Computed values

With r2SCAN meta-GGA, we obtain for ThIrB in P213 a ΔHf of -0.7 eV/atom.

With r2SCAN meta-GGA, we obtain for rhombohedral In1 K2 Lu1 Se4 in No. 166 a position of the strongest Raman peak of 171 cm⁻¹, a Raman scattering efficiency of the strongest peak above 50 cm⁻¹ of 242.2 10⁻⁹ per cm and steradian, a Raman efficiency summed over all non-longitudinal modes above 50 cm⁻¹ of 633.1 10⁻⁹ per cm and steradian, a Raman peak area ratio A_strongest/A_total for non-LO modes above 50 cm⁻¹ of 38 % and a frequency of the highest optical mode at q = 0 neglecting LO–TO splitting of 206 cm⁻¹.

Calculations on monoclinic Ge1 Hf2 I4 N2 in No. 6 with r2SCAN+D4 yield a theoretical band-gap energy of 1.6 eV.

Calculations on cubic perovskite RbHgF3 with r2SCAN meta-GGA yield a ΔHf of -2.2 eV/atom.

Calculations on orthorhombic Br1 H4 I3 Sr4 in No. 25 with r2SCAN+rVV10 yield a modulus of rigidity (G) of 17.1 GPa and a tensile modulus of 42.1 GPa.

Calculations on monoclinic Cu1 Ga1 Ge2 P4 in No. 7 with HSE06 hybrid DFT yield a theoretical band-gap energy of 1.3 eV.

Calculations on tetragonal Be4 Mg1 Ni2 in No. 139 with r2SCAN meta-GGA yield a V/N of 10 Å^3/atom.

With HSE06 hybrid DFT, we obtain for orthorhombic InBr (indium monobromide) in No. 63 a theoretical band-gap energy of 1.4 eV. As measured, it has a band gap of 2.13 eV (an indirect exciton gap, at 2 K, by wavelength-modulated absorption, on a single crystal).

With r2SCAN+rVV10, we obtain for AcRh3Ga2 in P6/mmm a max. eigenvalue of the ωp tensor of 8.01 eV and a difference between the maximum and minimum plasma frequencies of 4.51 eV.

With DFT (PBEsol), we obtain for tetragonal Nb3 Re1 in No. 123 a line resistivity at 8 nm linewidth and 300 K (square cross-section) of 14.7 uOhm cm.

With r2SCAN+rVV10, we obtain for hexagonal B4 Hf3 Hg2 in No. 187 a D_calc of 13.05 g/cm^3, an energy above the lowest-energy combination of other phases of 18 meV per atom, an atomisation energy per atom of 5.94 eV/atom and a density of states at the Fermi level of 0.23 per eV per atom.

With r2SCAN meta-GGA, we obtain for monoclinic Hg1 Na1 Se1 in No. 12 a high-frequency dielectric constant of 5.79, a frequency of the lowest-lying optic mode at the zone centre of 44 cm⁻¹ and a wavenumber of the highest vibrational mode at the Brillouin zone center with TO–LO splitting of 230 cm⁻¹.

With r2SCAN+rVV10, we obtain for tetragonal H2 K1 Na1 in No. 119 a ΔHf of -0.2 eV/atom.

Calculations on hexagonal As1 Hg3 I1 Se4 in No. 186 with HSE06+D3 yield a V/N of 27 Å^3/atom.

Calculations on NiAs-type magnesium telluride with HSE06 hybrid DFT yield a theoretical minimum vertical gap between the valence and conduction bands of 2.80 eV. As measured, MgTe (F-43m) has a band gap of 3.6 eV.

Calculations on hexagonal As2 Nd1 Ni1 Sc1 in No. 186 with PBEsol, at 300 K with vibrations yield a V(300 K) from PBEsol including phonons of 19.45 Å^3/atom.